DFT results

## monoclinic Sr2Mg(BO3)2 [C2/m]
r2SCAN results
volume: 11.3 Å3/atom
expt.: volume 11.35 Å³/atom (113 K, diffraction)

## CsNa2H2F [Immm]
HSE06 results
calculated direct band gap: 4.03 eV
theoretical density: 2.92 g cm⁻³
energy above the convex hull of competing phases: 27 meV per atom

## hexagonal Sm5NiBi3 [P63/mcm]
PBEsol results
theoretical density: 9.86 g cm⁻³
DOS at EF: 0.82 per eV per atom

## tetragonal ordered Mg0.5Zn0.5Po [P-4m2]
r2SCAN results
volume: 34.2 Å3/atom